Simulation summary

LuSb2O4Cl (space group P4/mmm) was studied in SCAN+rVV10, where its formation energy equals -2.27 eV/atom.

Sc₂FeRuIn₂ (space group Amm2) (+3.6% uniaxial strain along [100]) was studied in DFT (LDA), where its energy relative to the unstrained cell equals 11.37 meV/atom and its uniaxial stress, positive in tension equals 6.136 GPa.

TaSe2 (space group R-3m) (+1.12% shear strain between [1-100] and [11-20]) was studied in r²SCAN+rVV10, where its density of states within about 0.2 eV of the Fermi level equals 0.531 states/eV per atom and its mean Fermi velocity equals 5.060 10⁵ m/s.

Within DD-PBE0, Ga₃AlN₄ (space group Amm2) (+3% uniaxial strain along [001], other dimensions held) is found to have a theoretical smallest direct gap of 3.328 eV. In experiments on Ga3AlN4 (alloy, P63mc), the band gap is 3.95 eV (film, 106 nm, 300 K, spectroscopic ellipsometry).

Rb2CP2 (space group C2/m) was studied in optB86b-vdW, where its volume equals 31.7 Å³/atom.

HfTi3C4 (space group Pm-3m) was studied in PET-OMat-S (machine-learned potential), where its shear modulus (Hill average) equals 158.3 GPa, its Young's modulus (Hill average) equals 390.4 GPa, its elastic constant C11 equals 478.8 GPa, its elastic constant C12 equals 126.5 GPa, its elastic constant C44 equals 147.3 GPa and its Poisson's ratio (Hill average) equals 0.233.

CuSc3As2Te2 (space group P-4m2) was studied in DFT-PBEsol, where its elastic constant C13 equals 52.09 GPa, its elastic constant C33 equals 59.92 GPa, its elastic constant C44 equals 5.78 GPa, its Poisson's ratio (Hill average) equals 0.444, its longitudinal speed of sound in a polycrystal equals 3.818 km/s and its transverse speed of sound in a polycrystal equals 1.210 km/s.

Within vdW-DF3-opt1, Ta2V4C3 (space group P3m1) (remark: doubtful: it includes the strain energy of another functional's geometry) is found to have a formation energy of -0.53 eV/atom.

Within DFT-r2SCAN, Mo (space group Fddd) is found to have a density of states within about 0.2 eV of the Fermi level of 0.690 states/eV per atom and a mean Fermi velocity of 5.217 10⁵ m/s.

Within PET-OMat-S (machine-learned potential), PtRh₂Al₄ (space group Cmmm) is found to have a formation energy of -0.95 eV/atom.

GaAl₂BN₄ (space group I4̄) (at 8 GPa) was studied in DFT-r2SCAN, where its lattice constant a equals 4.186 Å, its lattice constant c equals 8.296 Å, its density equals 4.352 g/cm³, its mean distance to the nearest neighbour equals 1.712 Å, its shortest distance from Ga to its first shell of neighbours equals 1.913 Å and its longest distance from Ga to its first shell of neighbours equals 1.913 Å.

Ni₂Cu₃ (space group P3̄m1) was studied in DFT-r2SCAN (remark: without LO-TO splitting), where its highest zone-center phonon equals 301 cm-1.